CoCu$_5$Sn$_6$ (P-3m1, #164) was studied in PBEsol, where its lowest optical phonon at the zone centre (negative if imaginary) equals 58.50 cm⁻¹.
ordered Na$_{0.25}$Li$_{1.75}$O (Cm, #8) (-0.5% biaxial strain in the (010) plane) was studied in PBE, where its volume equals 9 Å³ per atom.
ordered Mg$_{0.25}$Zn$_{0.75}$O (Amm2, #38) was studied in GLLB-SC, where its computed smallest direct gap equals 3.043 eV. As measured, Mg0.25Zn0.75O (alloy, P63mc) has a band gap of 3.83 eV (film, optical absorption).
Fe$_3$Co$_2$ (P4/mmm, #123) was studied in PBE, where its net moment equals 2.3 μB per atom.
A free-standing 2D crystal of WReS$_3$Se (+3% uniaxial strain in its plane, at right angles to a shortest lattice vector) was studied in LDA (remark: doubtful), where its work function equals 4.8 eV.
B20 PtAl (P213) (at 4 GPa) was studied in r2SCAN, where its computed band gap equals 0.0 eV. Measurements on PtAl (cubic chiral B20 (FeSi type), P213) at ambient pressure find a band gap of 0 eV (metallic, no gap).
A free-standing 2D crystal of WSeTe was studied in PBE (remark: doubtful), where its electron affinity equals 3.9 eV.
Sn$_5$Si$_7$ (P3m1, #156) (-0.8% biaxial strain in the (10-10) plane) was studied in PBE, where its energy relative to the unstrained cell equals 0.625 meV/atom and its mean in-plane stress, positive in tension equals -0.783 GPa.
Within PBEsol, TiMoS$_3$ (P2$_1$/m, #11) is found to have a volume of 16 Å³ per atom.
Within r2SCAN, RuPt (R-3m) (+1% biaxial strain in the (0001) plane) is found to have a density of states within about 0.2 eV of the Fermi level of 1.351 states/eV per atom, a mean Fermi velocity of 4.579 10⁵ m/s, an energy relative to the unstrained cell of 5.039 meV/atom and a mean in-plane stress, positive in tension of 5.868 GPa.
InBr (indium(I) bromide) (Cmcm, #63) (-1% uniaxial strain along [100]) was studied in rev-vdW-DF2 (remark: without LO-TO splitting), where its top optical phonon equals 93 cm⁻¹.
WSiO$_4$ (F-43m, #216) was studied in PET-OMat-S (machine-learned potential) (remark: without LO-TO splitting), where its top optical phonon equals 1061 cm⁻¹.
Sn5Cu3O8 (P4mm) was studied in rVV10, where its energy of formation equals -1.1 eV per atom.
Within PBE, Fe$_5$Co$_2$ (Fmmm, #69) (+1.2% biaxial strain in the (001) plane) is found to have a lattice constant a of 2.871 Å, a lattice constant b of 4.078 Å, a lattice constant c of 27.91 Å, a density of 8.071 g/cm³, a mean distance to the nearest neighbour of 2.454 Å and a shortest distance from Fe to its first shell of neighbours of 2.448 Å.
PtNiGe$_2$ (Pmc2$_1$, #26) was studied in PBE, where its density of states within about 0.2 eV of the Fermi level equals 0.299 states/eV per atom.
rutile-type cobalt difluoride (-3% biaxial strain in the (001) plane) was studied in PBEsol, where its net moment equals 0.0 μB per atom.